DFT results

Compound, Space group, Case, expt., Functional, Volume [Å³/atom]
β-beryllium oxide, -, -, volume 6.97 Å³/atom (diffraction), MACE-MPA-0 (machine-learned potential), 7
SrMg2NSb, P4/mmm, -, -, r²SCAN, 21
CaPtFeSi2, I-4m2, -, -, LDA, 15
BaIrTe, P-6m2, -, -, PBEsol, 28
RbTcF6, Fm-3m, +2% biaxial strain in the (110) plane, -, WC, 26
TiRhAg2, I4/mmm, at 4.5 GPa, -, rev-vdW-DF2, 15
TiIr2Al, Fm-3m, -, -, HSE06, 14
ScAlN2, Pmc2_1, +1.5% uniaxial strain along [010], -, PBEsol, 12